DFT results

1. trigonal MoSeS (molybdenum sulfide selenide) in #164: r2SCAN+rVV10 volume 19.3 Å³/atom
2. cubic LiBaH3 (lithium barium hydride) in #221: r2SCANh volume 12.7 Å³/atom
3. trigonal LaMgIO6 in #163: HSE volume 13.5 Å³/atom
4. tetragonal LiAgPbSiS4 in #82: HSE06+D3 volume 19.9 Å³/atom
5. rhombohedral Mg2HfB6 in #166: r²SCAN volume 9.7 Å³/atom
6. tetragonal BaMgPb in #129: r²SCAN volume 34.1 Å³/atom
7. cubic Au2S (aurous sulfide) in #224: r²SCAN volume 24.5 Å³/atom; vs measured: volume 21.09 Å³/atom (diffraction)
8. tetragonal ZrNbBi2 in #99: r2SCAN+D4 volume 26.4 Å³/atom
9. triclinic Sr2CaHgB4O10 in #2: r²SCAN volume 13.1 Å³/atom
10. MgHg2CdS4 in I-42m: r2SCAN+rVV10 volume 24.6 Å³/atom
11. trigonal CuSn4Se4I in #156: HSEsol volume 26.5 Å³/atom
12. tetragonal Mg12GaP3N4 in #123: r²SCAN volume 14.6 Å³/atom
13. monoclinic Y8P3S4 in #12: r²SCAN volume 23.0 Å³/atom
14. NaMg2Bi2 in C2/m: DFT-LDA volume 27.8 Å³/atom
15. tetragonal YPtSe in #129: r2SCAN+rVV10 volume 21.2 Å³/atom
16. monoclinic ZnI3 in #5: r2SCANh volume 42.7 Å³/atom